DFT results

PBEsol predicts that monoclinic In5Te6 [C2/m, monoclinic] (-1.5% biaxial strain in the (010) plane) has a density of electronic states g(E) within roughly 0.4 eV on either side of the Fermi level of 0.294 states/eV per atom, an energy relative to the unstrained structure of 2.867 meV atom⁻¹ and an avg. in-plane stress (+ = tension) of -1.085 GPa. LDA predicts that urea (CH4N2O) [P-421m, tetragonal] has a computed Eg^dir of 4.886 eV. Experiment gives CH4N2O (P-421m) an optical gap of 6.18 eV (optical data). rVV10 predicts that C18H10Cl2O2S2 [P-1] (-1.5% uniaxial strain along [100]) has an energy relative to the unstrained structure of 0.165 meV atom⁻¹ and an applied uniaxial stress (σ > 0 for tension) of -0.219 GPa. r2SCAN gives orthorhombic Nb2MoO8 [Cmm2, orthorhombic] (on the lattice of V2MoO8) an absorption edge at α = 10 μm⁻¹ of 3.138 eV, an optical reflectivity at a wavelength of 589 nm of 18.09 %, an index of refraction n for 589 nm light of 2.480, a k (589 nm) of 0.000, an index of refraction n for 193 nm light of 2.158 and a k (193 nm) of 1.648. WC predicts that MgSc3O [Cmmm] (remark: doubtful: it includes the strain energy of another functional's geometry) has a ΔEf of -1.33 eV per atom. r2SCAN predicts that orthorhombic BaCu3O4 [Cmmm, orthorhombic] (-1.5% uniaxial strain along [100]) (remark: doubtful: the cells may be in different spin or electronic states, so their differences needn't come from the stated change) has a b-axis lattice constant of 11.06 Å, a unit cell dimension c of 3.972 Å, a density ρ of 5.452 g/cm3, a nearest-neighbor distance averaged over all atoms of 2.026 Å, a min. Cu–1NN distance of 1.907 Å and a first-shell Cu bond distance (max.) of 1.955 Å. In the lab, BaCu3O4 (Cmmm) shows a = 5.54, b = 10.97, c = 3.94 Å (diffraction, on the paper's own axes). PBEsol predicts that tetragonal MoMnPt4Al2 [P4mm, tetragonal] has a density ρ of 14.10 g/cm3, a nearest-neighbor distance averaged over all atoms of 2.696 Å, an a of 3.923 Å, a unit cell dimension c of 7.540 Å and a mean bond length between the Mo site and its 12 nearest neighbours of 2.769 Å. MGGAC gives tetragonal Rb2MoOCl5 [I4mm, tetragonal] a net magnetization of 0.11 Bohr magnetons per atom. vdW-DF2 predicts that La3Cu3Sb4 [I-43d] (+1.5% biaxial strain in the (110) plane) has an absorption edge at α = 10 μm⁻¹ of 1.047 eV, an optical reflectivity at a wavelength of 589 nm of 57.89 %, an index of refraction n for 589 nm light of 4.062, a k (589 nm) of 3.600, an index of refraction n for 193 nm light of 1.014 and a k (193 nm) of 2.013. PBEsol gives orthorhombic ordered Ta1.5Nb1.5W [Imm2, orthorhombic] (at 12 GPa) a mean atomic volume of 16.2 A^3/atom. TPSS predicts that perovskite KNiF3 [Pm-3m, cubic] has a net magnetization of 0.00 Bohr magnetons per atom. r2SCAN predicts that tetragonal Sc5Sb4Se [I4/m, tetragonal] has an a of 9.176 Å, a unit cell dimension c of 5.828 Å, a density ρ of 5.352 g/cm3, a nearest-neighbor distance averaged over all atoms of 2.868 Å, a min. Sc–1NN distance of 2.836 Å and a first-shell Sc bond distance (max.) of 2.938 Å. r2SCAN gives monoclinic YSc6InN8 [C2/m, monoclinic] (+2% biaxial strain in the (001) plane) an electron effective mass of 0.32 m0. HSE06 gives monoclinic CaIn2SiO6 [Cc, monoclinic] a first-shell ⟨d⟩ at the In site of 2.124 Å. PBEsol predicts that orthorhombic As2S2Se [Pnnm, orthorhombic] has an elastic Debye temperature θD of 313.1 K. PBEsol gives orthorhombic CoPd2 [Immm, orthorhombic] (+1.5% biaxial strain in the (001) plane) a mean atomic volume of 13.6 A^3/atom.